| crystal | space group | system | method | remark | result | expt. |
|---|---|---|---|---|---|---|
| Li3TaO4 | #13 | - | HSE | - | calculated smallest valence-to-conduction band separation at the same k-point 6.39 eV; density ρ 5.92 g/cm3; decomposition energy (negative if stable) -20 meV/atom | Li3TaO4 (alloy, Fm-3m): smallest direct gap 4.95 eV (diffuse reflectance) |
| (0001) Ti3C2As surface | #194 | - | GGA-PBEsol | - | surface energy 1.70 J m⁻² | - |
| Mg3V2O8 | #64 | Cu(Mg) | the study of a defect (r2SCAN, along one configuration coordinate) | - | FWHM of the defect emission band at 300 K 0.51 eV; Huang–Rhys parameter S of the defect center 7.0 | - |
| Cs2W(O2)4 | #14 | - | G₀W₀@r2SCAN (with r2SCAN's spin-orbit coupling added) | - | calculated spin-orbit-corrected G0W0 minimum direct gap 5.52 eV; calculated G0W0+SOC direct–fundamental gap difference 0.05 eV | - |
| CuCdSb | F-43m | (210) surface | r²SCAN | - | surface energy 0.63 J m⁻² | - |
| (010) Bi17W3O34 surface | #1 | - | r²SCAN | perhaps lowered by a distortion | surface energy 0.47 J m⁻² | - |
| Ni8Ir | #139 | - | r²SCAN | - | bulk elastic modulus 231 GPa | - |
| (100) Ba15PbCu32O32 surface | #119 | - | r²SCAN | - | surface energy 0.68 J m⁻² | - |
| Nd3Rh7Sb4 | #12 | - | r²SCAN | 4f moments left out | magnetization M 0.00 μB/atom | - |
| SrPo | #225 | - | r²SCAN | - | bulk elastic modulus 31 GPa | - |
| BaSrO2 | I41/amd | (001) surface | r²SCAN | - | surface energy 0.50 J m⁻² | - |
| YNiO3 | #14 | - | r2SCAN+U | - | magnetization M 0.20 μB/atom | - |
| SrIn2As2 | #194 | - | HSE | - | calculated band-gap energy 0.26 eV | - |
| PS | #60 | - | r2SCAN+D4 | - | volume per atom 21.8 A^3/atom | PS (C2/c): volume 23.57 Å³/atom (diffraction) |
| Cs4MgCl6 | #167 | - | r²SCAN | - | bulk elastic modulus 15 GPa | - |
| Mg3Ag4Ga | R-3m | - | r²SCAN | - | volume per atom 17.5 A^3/atom | - |
| Cu2MgSiSe4 | #31 | neutral V(Se) | r²SCAN | - | change in net magnetic moment per vacancy 0.00 μ_B | - |
| rock-salt LaBi | - | - | r²SCAN | - | volume per atom 37.0 A^3/atom | - |
| (010) Ca2Pt4Zn3 surface | #64 | - | r²SCAN | - | surface energy 1.28 J m⁻² | - |
| Sc4CoPt3 | #47 | - | r²SCAN | - | density ρ 9.91 g/cm3; decomposition energy (negative if stable) 8 meV/atom; cohesive energy per atom 5.82 eV/atom; density of states at the Fermi energy 0.31 per eV per atom | - |
| (011) Mg4Sb2O9 surface | #2 | - | r²SCAN | - | surface energy 1.08 J m⁻² | - |
| Hf2Pt9Cd | #123 | - | r²SCAN | - | magnetization M 0.00 μB/atom | - |
| ScHf3Si4 | #25 | - | r²SCAN | - | density ρ 8.41 g/cm3; decomposition energy (negative if stable) 11 meV/atom; cohesive energy per atom 6.07 eV/atom; density of states at the Fermi energy 0.39 per eV per atom | - |
| (114) VCo2B4 surface | #71 | spin-restricted | r²SCAN | - | surface energy 2.90 J m⁻² | - |